Calculations on Cs2HgO2 (I4/mmm) with GGA-PBE yield a theoretical minimum direct band gap of 2.126 eV.
Calculations on MgSO4 (Cmcm) (-1.5% biaxial strain in the (001) plane) with rev-vdW-DF2 yield a theoretical minimum direct band gap of 5.931 eV.
Calculations on chalcopyrite AgGaSe2 (I-42d) (+0.8% uniaxial strain along [100]) with PBE+D3(BJ) yield a theoretical minimum direct band gap of 0.283 eV. As measured, unstrained AgGaSe2 (I-42d) has a band gap of 1.83 eV.
Calculations on SiGe2N4 (P2_1/m, #11) ((001) biaxial strain, ε∥ = +1.5%, ε⊥ = 0) with HSE06@PBE yield a theoretical minimum direct band gap of 4.200 eV.
With GW (G0W0@PBE), we obtain for InBP2 (P-4m2) (+3% biaxial strain in the (001) plane) a theoretical minimum direct band gap of 0.926 eV.
With PBEsol+D3(BJ), we obtain for wurtzite GaP (P63mc) a theoretical minimum direct band gap of 1.363 eV. When GaP (wurtzite, P63mc) is measured, the band gap is 2.13 eV (nanostructure, 4 K).
Calculations on vacancy-ordered double perovskite Cs2SnCl6 (Fm-3m) with LDA yield a theoretical minimum direct band gap of 2.224 eV. As measured, it has a band gap of 3.9 eV (vacancy-ordered double perovskite).
Calculations on Ge7Si5 (Cm, #8) (-2.4% biaxial strain parallel to (001)) with GLLB-SC yield a theoretical minimum direct band gap of 0.767 eV.